Computed values

(102̄)-oriented B4 Ba1 Bi2 O10 surface [P2₁/c], top layer O, then B; r²SCAN; calculated E_g(surface): 3.92 eV
Bi14 Mo5 O36 [C2], interstitial hydrogen (Hᵢ); DD-RSH-CAM; E(0/1+) - E_VBM: 3.18 eV; E_CBM - E(0/1+): 1.14 eV
(001)-oriented Ag1 Ca1 Mg4 surface [Pmma], top layer Ca, then 2 Mg; r²SCAN; specific surface energy: 0.70 J m-2
(0001)-oriented sodium metathioborate surface [R3̄c], top layer NaBS₂, then NaBS₂, from the bulk band edges; HSE06; ionization potential (IP): 5.87 eV
Cd2 Hg1 S2 Se1 [Cmc2₁], sulfur vacancy defect (Vac_S); HSE06 (remark: further charges may be stable); E(0/2+) - E_VBM: 0.93 eV; E_CBM - E(0/2+): 0.46 eV
tetragonal strontium bismuth tantalate; r²SCAN; mean atomic volume: 13.4 Å3/atom; vs experiment: volume 13.85 Å³/atom (diffraction)
yttrium sulfide [Pnma], yttrium interstitial (Yᵢ), in the growth environment that most promotes this defect; r2SCAN with HSE06 band edges (remark: further charges may be stable); defect formation energy E^f for a mid-gap Fermi level: 1.45 eV
ScOsGe [P-62m], (11-20) surface, ending in 2 Os over 3 Ge; r²SCAN; workfunction: 4.55 eV